Calculated properties

Formula	Space group	Case	Method	Cell volume per atom [Å^3/atom]	lab value
vacancy-ordered double perovskite Br6Cs2Te	-	-	DFT (LDA)	32.7	volume 35.85 Å³/atom (diffraction)
Ag2CaSiTe4	I-42m	-	MACE-MPA-0 (machine-learned potential)	33.8	-
BaGa2In2	I4/mmm	-	DFT (r2SCAN)	25.9	-
FeKO3	R3	-	MACE-MPA-0+D3(BJ) (machine-learned potential)	14.3	-
As3In5P2	Imm2	-	OFR2	27.0	-
AsBi2Ga4Sb	I-4	-	PBE0	28.6	-
Al3NP2	P3m1	-	PET-OMat-S+D3(BJ) (machine-learned potential)	16.7	-
InGa2BP4	R3m	-0.5% biaxial strain in the (0001) plane	hybrid DFT (HSE06)	19.2	-
GeSSc2Te3	R3m	+1% isotropic strain within the (0001) plane	rVV10	27.5	-
ClNO	P21/c	external pressure of 4 GPa	r²SCAN+D3(BJ)	15.6	-
SeTeZr	P-3m1	-	r²SCAN+rVV10	28.4	-
Mg3S4Zn	R-3m	-	HISS+SOC	17.1	-
CuPd4	Fmmm	-	PET-OMAD-S (machine-learned potential)	13.9	-
MgCuSn	F-43m	-	r²SCAN+SOC	19.6	volume 20.09 Å³/atom (diffraction)
HfMoO8W	P3m1	-	SevenNet-l3i5+D3(BJ) (machine-learned potential)	16.4	-
Ca2S2Se2Sn	Pbam	-	SevenNet-0 (machine-learned potential)	25.2	-